Computed values

rhombohedral AgCrTe2 (R-3m) was studied in PBEsol, where its bulk modulus B equals 48 GPa.
orthorhombic Ni5AsTeSe (Cmcm) was studied in rev-vdW-DF2, where its N(E) within ~0.4 eV of EF equals 0.775 states/eV per atom and its alloy formation enthalpy from the I4/mmm parent compounds Ni5AsTe2 and Ni5AsSe2 equals 0.803 meV per atom.
Within r2SCAN, Ni4Cu (I4/mmm) is found to have a volume of 10.7 Å³ per atom.
monoclinic Ca3SnPb2Hg3O6Cl6 (Cm) was studied in r2SCAN, where its direction-averaged hole mass mh (harmonic mean) equals 1.163 m_e and its alloy formation enthalpy from the Cm parent compounds CaPbHgO2Cl2 and CaSnHgO2Cl2 equals -4.363 meV per atom.
rhombohedral CdSn3Se4(10-10) (R-3m) (6.0 Å thick layer) was studied in HSE06, where its calculated band-gap energy equals 0.33 eV.
monoclinic PdNi4(100) (C2/m) (10.8 Å thick layer) was studied in PBEsol+DMFT, where its calculated band-gap energy equals 0.00 eV.
As measured, bulk TaReSi (Ima2) has a band gap of 0 eV (a metal, no gap). The (10-10) surface of TaReSi (P-62m) (11.8 Å film) was studied in HSE06, where its calculated band-gap energy equals 0.00 eV.
Within HSE06, the Au_Zn defect in tetragonal MgAgZn2 (I4/mmm) (substitution level 1/16) is found to have a substitution energy of -0.96 eV.
Within r2SCAN+SOC, tetragonal Hf3Ge2 (P4/mbm) (remark: doubtful: it includes the strain energy of another functional's geometry) is found to have an E_f of -0.76 eV/atom.
In the lab, MnFe2O4 (Fd-3m) shows an ordered moment of 4.6 μB (spinel, for Mn, 4.2 K, tetrahedral A-site average, about 81% Mn, rest Fe, neutron diffraction). Within SCAN+rVV10, spinel MnFe2O4 (Fd-3m) is found to have a N(E) within ~0.4 eV of EF of 0.443 states/eV per atom, a spin polarization near EF of 28.64 % and a highest spin magnetic moment among all atomic sites of 4.478 Bohr magnetons.
tetragonal FeCo2Pt5Ni2 (P4/mmm) was studied in r2SCAN, where its S-wave velocity of the polycrystalline material equals 2.534 km s⁻¹ and its Debye temperature from elastic constants equals 355.4 K.
tetragonal Ta5Mo2(001) (I4/mmm) (11.4 Å thick layer) was studied in MACE-MPA-0 (machine-learned potential), where its surface formation energy equals 2.82 J/m^2.
When Sn2TiO4 (P42/mbc) is measured, the optical gap is 1.5 eV (roughly, the onset of the photovoltage, at an unstated temperature, by surface photovoltage spectroscopy, on a powder). tetragonal Sn2TiO4 (P42/mbc) was studied in MN15-L, where its calculated maximum gap around the Fermi energy equals 1.278 eV and its calculated occupied-unoccupied gap equals 1.278 eV.
Within r2SCAN, orthorhombic Ni2HfSi(001) (Pmma) (6.0 Å thick layer) is found to have a calculated band-gap energy of 0.00 eV.
RuIr6Ni (P4/mmm) was studied in r2SCAN, where its N(E) within ~0.4 eV of EF equals 1.008 states/eV per atom.
Within r2SCAN+D3(BJ), tetragonal Ba3Pb5O8 (I4mm) (remark: doubtful) is found to have a direction-averaged hole mass mh (harmonic mean) of 1.884 m_e.
Within PBEsol, orthorhombic CdHg2Te3(110) (F222) (9.0 Å thick layer) is found to have a work function Φ of 4.34 eV.
monoclinic Sc5O2 (C2/c) was studied in PBEsol, where its E_f equals -1.74 eV/atom.
orthorhombic CaMgS2(001) (Cmcm) (13.7 Å thick layer) was studied in PBEsol+D3(BJ), where its EA equals 2.11 eV.
trigonal SrRuNiO6 (P312) was studied in HSE06, where its N(E) within ~0.2 eV of EF equals 0.267 states/eV per atom, its spin polarization near EF equals 100 % and its highest spin magnetic moment among all atomic sites equals 1.291 Bohr magnetons.
The neutral Mg_Si defect in rhombohedral Mg2Pt3Si (R-3m) (24-atom cell, chemical potentials of the pure elements) was studied in HSE06 (remark: doubtful: it includes the strain energy of another functional's geometry), where its formation energy E_f equals 0.72 eV.
Ti3TaNb2GeSi2 (Amm2) was studied in PBEsol, where its vL (polycrystal) equals 6.328 km s⁻¹, its S-wave velocity of the polycrystalline material equals 3.464 km s⁻¹ and its Debye temperature from elastic constants equals 459.4 K.
tetragonal La5In3 (I4/mcm) was studied in SOGGA, where its N(E) within ~0.4 eV of EF equals 1.251 states/eV per atom.
Within PBEsol, monoclinic ordered Sc0.75In0.125Ga0.125N (C2) is found to have an electron effective mass m* of 0.43 m_e.
Within HSEsol, CsCl-type YbIr(110) (13.9 Å thick layer) (remark: doubtful: it includes the strain energy of another functional's geometry) is found to have a surface formation energy of 1.38 J/m^2.
monoclinic ZrGeO4 (C2/c) was studied in HSE06, where its a equals 6.877 angstrom, its lattice parameter b equals 10.55 angstrom and its lattice parameter c equals 4.863 angstrom.
The Re_Ta defect (site 2 of 2) in orthorhombic Ta3N5 (substitution level 1/18) was studied in r2SCAN+D3(BJ)-ATM, where its total spin magnetic moment of the cell equals 2 Bohr magnetons and its highest spin magnetic moment among all atomic sites equals 0.879 Bohr magnetons.
trigonal SrMgZn2Si2(11-20) (P-3m1) (6.3 Å thick layer) was studied in r2SCAN, where its work function Φ equals 4.05 eV.
Within r2SCAN, a (010) film of MnPdTe4 (about 8 Å thick ({11-20} on the underlying hexagonal axes), with Cd for the outermost Mn) is found to have a N(E) within ~0.2 eV of EF of 0.474 states/eV per atom and a highest spin magnetic moment among all atomic sites of 3.217 Bohr magnetons.
hexagonal CaAuAs(11-20) (P63mc) (4.4 Å thick layer) was studied in HSE06, where its calculated direct gap Eg,dir equals 1.273 eV.
Within r2SCAN, the neutral N_i defect in tetragonal W2Ir3Zn (P4/mmm) (24 atoms per supercell) is found to have a maximum host-atom displacement of 0.225 angstrom.
Within HISS, monoclinic ordered Cd0.8Hg0.2S0.8Te0.2(010) (Cm) (6.3 Å thick layer) is found to have a calculated band-gap energy of 2.72 eV.